Calculated properties

cubic Ba2MnTiO6 (space group Fm-3m) by r2SCAN+U -> computed direct gap E_g^dir 1.74 eV
CdIn3AsTe4 (space group P1) by HSE06 -> computed direct gap E_g^dir 1.35 eV
NaNdBr4 (space group P-1) by r2SCAN (remark: 4f levels left out) -> computed direct gap E_g^dir 4.07 eV
orthorhombic ordered Sc0.5Ga0.5N (space group Pmc21) by HSE06 -> computed direct gap E_g^dir 3.76 eV, D_calc 4.64 g cm⁻³, energy above the convex hull of competing phases 197 meV per atom
rutile GeO2 (space group P42/mnm) by r2SCANh -> computed direct gap E_g^dir 3.66 eV, computed band gap with SOC 3.67 eV, D_calc 6.30 g cm⁻³, energy above the convex hull of competing phases -498 meV per atom [experimental value: band gap = 4.68 eV (rutile), band gap = 4.6 eV (rutile, single crystal, spectroscopic ellipsometry), density = 6.239 g/cm³ (α, tetragonal, 293 K)]
orthorhombic MgAl2SiN4 (space group Pmn21) by HSE06 -> computed direct gap E_g^dir 5.81 eV
β-HgO2 by HSE06 -> computed direct gap E_g^dir 2.31 eV
rhombohedral ScInS3 (space group R3m) by HSE06 -> computed direct gap E_g^dir 2.42 eV
monoclinic Sr3WO6 (space group P21/c) by HSE06 -> computed direct gap E_g^dir 4.79 eV, D_calc 6.13 g cm⁻³, energy above the convex hull of competing phases -35 meV per atom
Ag4HfTe4 (space group I-42m) by HSE06 -> computed direct gap E_g^dir 2.52 eV
monoclinic BaGe2O5 (space group C2/c) by r2SCANh -> computed direct gap E_g^dir 3.92 eV, D_calc 5.86 g cm⁻³
zircon LuVO4 by HSE06+D3 -> computed direct gap E_g^dir 4.61 eV, D_calc 6.40 g cm⁻³, energy above the convex hull of competing phases -191 meV per atom [experimental value: band gap = 3.79 eV (normal-incidence reflectance maximum), density = 6.266 g/cm³ (zircon-type, single crystal, 296 K, X-ray density, single-crystal X-ray diffraction)]
Al(NO3)3·6H2O (space group C2/c) by HSE06 -> computed direct gap E_g^dir 5.79 eV, D_calc 1.74 g cm⁻³, energy above the convex hull of competing phases -13 meV per atom
MgRuF6 (space group R-3) by HSE06 -> computed direct gap E_g^dir 2.57 eV
tetragonal ordered Cd0.75Zn0.25Te (space group I-42m) by HSE06+D3 -> computed direct gap E_g^dir 1.83 eV, computed band gap with SOC 1.52 eV, D_calc 5.95 g cm⁻³, energy above the convex hull of competing phases 2 meV per atom
tetragonal SnVO4 (space group I41md) by HSE06 -> computed direct gap E_g^dir 2.74 eV
tetragonal MgMnTe2 (space group P-4m2) by HSE06 -> computed direct gap E_g^dir 3.25 eV, computed band gap with SOC 3.07 eV
rhombohedral YCu3Se3 (space group R-3) by HSE06 -> computed direct gap E_g^dir 2.05 eV, computed band gap with SOC 1.95 eV, D_calc 6.09 g cm⁻³, energy above the convex hull of competing phases -27 meV per atom [experimental value: YCu3Se3 (trigonal, P-3): band gap = 0.88 eV (thermal gap from conductivity), density = 5.8 g/cm³ (X-ray)]
orthorhombic HgSnS3 (space group C2221) by HSE06 -> computed direct gap E_g^dir 2.06 eV
ZnAl2Te4 (space group I-4) by r2SCANh -> computed direct gap E_g^dir 2.69 eV, computed band gap with SOC 2.40 eV, D_calc 4.82 g cm⁻³, energy above the convex hull of competing phases -15 meV per atom [experimental value: density = 4.95 g/cm³ (defect chalcopyrite, structure assignment uncertain)]
rhombohedral ordered Hg0.8Zn0.2Te (space group R3m) by HSE06 -> computed direct gap E_g^dir 0.22 eV
tetragonal Ag2HgSnS4 (space group I-42m) by HSE06 -> computed direct gap E_g^dir 0.96 eV [experimental value: Ag2HgSnS4 (wurtzite-stannite, Pmn21): band gap = 1.32 eV]
rhombohedral ErBiO3 (space group R3c) by HSE06 (remark: 4f levels left out) -> computed direct gap E_g^dir 4.67 eV
trirutile LiFe2F6 (space group P42nm) by r2SCAN+U -> computed direct gap E_g^dir 0.98 eV
triclinic ordered Sb2Se0.75S2.25 (space group P-1) by HSE06+D3 -> computed direct gap E_g^dir 1.63 eV, D_calc 5.28 g cm⁻³, energy above the convex hull of competing phases 3 meV per atom
cubic Hf3GeO8 (space group P-43m) by HSE06 -> computed direct gap E_g^dir 6.13 eV, computed band gap with SOC 6.10 eV
monoclinic LiInSi2O6 (space group C2/c) by HSE06 -> computed direct gap E_g^dir 5.82 eV, computed band gap with SOC 5.68 eV, D_calc 4.02 g cm⁻³, energy above the convex hull of competing phases 5 meV per atom
rock-salt PbPo by HSE06 -> computed direct gap E_g^dir 0.65 eV, computed band gap with SOC 0.00 eV
ZnRh2O4 spinel by HSE06 -> computed direct gap E_g^dir 2.92 eV, computed band gap with SOC 2.94 eV, D_calc 7.26 g cm⁻³, energy above the convex hull of competing phases -84 meV per atom [experimental value: band gap = 2.2 eV (spinel, approximate value), band gap = 2.1 eV (normal spinel, approximate value, ligand-field gap)]
orthorhombic ordered Mg0.75Cd0.25O (space group Pmn21) by HSE06 -> computed direct gap E_g^dir 3.84 eV
rhombohedral Mn3TeO6 (space group R-3) by HSE06 -> computed direct gap E_g^dir 2.51 eV, computed band gap with SOC 2.51 eV [experimental value: optical gap = 2.6 eV (from a plot for an indirect gap, at room temperature, by diffuse reflectance, on a powder)]
HgAs2O6 (space group P-31m) by r2SCAN -> computed direct gap E_g^dir 2.17 eV